DFT results

Rb₄SnO₄ (#2) | MACE-MPA-0 (machine-learned potential) | volume per atom 23.9 Å³/atom [measured: volume 22.45 Å³/atom (293 K, diffraction)]
SbFeO₃ (#161), -0.5% biaxial strain parallel to (0001) | DFT (PBEsol) | volume per atom 12.2 Å³/atom
Pt2Al3 (P63/mmc) | DFT (PBE) | volume per atom 17.4 Å³/atom
W (Im-3m) | DFT (PBE) | volume per atom 16.1 Å³/atom [measured: volume 15.85 Å³/atom (diffraction)]
Mn₄Ga₃Al (#47) | MACE-MPA-0 (machine-learned potential) | volume per atom 13.7 Å³/atom
Sn₄SeTe₃ (#123) | DFT (PBEsol) | volume per atom 30.0 Å³/atom
ZrPt₂Se₆ (#164), -1.2% biaxial strain parallel to (0001) | GFN1-xTB (tight binding) (remark: doubtful: it relaxed to a cell whose proportions differ from the given one's by over 8%) | volume per atom 20.0 Å³/atom
BiCr₃F₁₂ (#229) | PBE+U | volume per atom 16.9 Å³/atom